When Sr2PdH4 (I4/mmm) is calculated with LAK, the mean atomic volume is 15.7 Å³ per atom. We ran r2SCAN on Ba4C3F (Pm-3m) and found that its mean atomic volume is 24.3 Å³ per atom. We ran r²SCAN+D3(BJ) on TaPtAl (I4mm) and found that its mean atomic volume is 15.3 Å³ per atom. When Zn2VO4 (Fd-3m) is calculated with SOGGA, the mean atomic volume is 10.5 Å³ per atom. When ScNb2Al4 (I4/mmm) is calculated with HSE06, the mean atomic volume is 17.7 Å³ per atom. When beta-tellurium trioxide (+3% uniaxial strain along [0001]) is calculated with r²SCAN+D3(BJ), the mean atomic volume is 11.4 Å³ per atom. Experimentally, unstrained TeO3 (R-3c) has a volume of 11.27 Å³/atom (diffraction). When TaHfC (P-1) is calculated with HSE06, the mean atomic volume is 14.9 Å³ per atom. We ran PET-OMat-S (machine-learned potential) on GeNb2SiSb2 (P-4m2) and found that its mean atomic volume is 19.0 Å³ per atom. We ran MACE-MPA-0 (machine-learned potential) on TiRhNi2 (I4/mmm) and found that its mean atomic volume is 12.9 Å³ per atom. When Hf2ZrRh (P4/mmm) (-0.8% uniaxial strain along [110]) is calculated with r2SCAN, the mean atomic volume is 19.7 Å³ per atom. When Al2Cl2IBr3 (P1) is calculated with HSE06+D3(BJ), the mean atomic volume is 26.4 Å³ per atom. We ran HSE06 on La2Ni2AsSb (Amm2) and found that its mean atomic volume is 22.0 Å³ per atom. We ran HSE06 on Ag2CdPbS2Se2 (Fmm2) and found that its mean atomic volume is 27.2 Å³ per atom. When BaMgBO3F (P-6) is calculated with r2SCAN, the mean atomic volume is 13.5 Å³ per atom. When Sc2AsO2 (I4/mmm) is calculated with SCAN+rVV10, the mean atomic volume is 15.1 Å³ per atom. We ran LDA on CsRbTe (P42/mmc) and found that its mean atomic volume is 49.2 Å³ per atom.